Calculated properties

[DFT-r2SCAN] Y3Rh2Si4 (C2/m): elastic stiffness constant C11 = 166 GPa, elastic stiffness constant C12 = 92.4 GPa, elastic stiffness constant C13 = 62.3 GPa, elastic stiffness constant C22 = 212 GPa, elastic stiffness constant C23 = 62.4 GPa, elastic stiffness constant C33 = 239 GPa
[DFT-r2SCAN] CaWN3 (No. 12): ⟨V_Bader⟩(Ca) = 13.0 Å³, ⟨V_Bader⟩(W) = 11.3 Å³, ⟨V_Bader⟩(N) = 15.1 Å³
[DFT-r2SCAN] Sr3Bi2V3O14 (P-1): density of states at the Fermi energy = 0.21 per eV per atom
[r²SCAN+rVV10] Rb2(OH)Br (P21/m): cell volume per atom = 25.5 Å3/atom
[DFT-r2SCAN] YIn2CrS6 (No. 146): per-atom electron population of the occupied S(3p) states = 4.7, centre of gravity of the occupied S 3p states with respect to the top of the valence band = -2.04 eV
[DFT-r2SCAN] DyFe4Si2 (No. 58): net non-4f magnetic moment = 9.14 μB per formula unit, magnetization excluding 4f moments = 1.07 T, percent spin polarization at the Fermi level excluding 4f moments = 26
[DFT-r2SCAN] EuAsO3 (No. 11): spontaneous magnetization = 1.06 T, spin polarisation P(E_F) = 75 %
[DFT-r2SCAN] Ti3NbAl2 (No. 164): mean Bader charge on titanium atoms = 0.87 e, mean Bader charge on niobium atoms = -0.47 e, mean Bader charge on aluminum atoms = -1.07 e
[r²SCAN+U] CoF2 (No. 60): cell volume per atom = 11.6 Å3/atom [expt.: CoF2 (P42/mnm): volume = 11.69 Å³/atom (diffraction)]
[DFT-r2SCAN] ScHf3P4 (P2/c): plasma frequency = 5.04 eV, root-mean-square Fermi velocity = 6.97 ×10⁵ m/s, ρ_0λ product = 14.6 ×10⁻¹⁶ Ω m², minimum plasma energy ħω_p = 4.47 eV, maximum plasma energy ħω_p = 5.36 eV, product of resistivity and electron mean free path along the most favourable axis = 13.3 ×10⁻¹⁶ Ω m²
[r²SCAN+rVV10] C7H5BrO2 (No. 14): cell volume per atom = 11.2 Å3/atom
[r²SCAN+U] CrNbO4 (No. 119): m_n* parallel to the (001) plane = 0.38 m₀, m_e*[001] = 20 m₀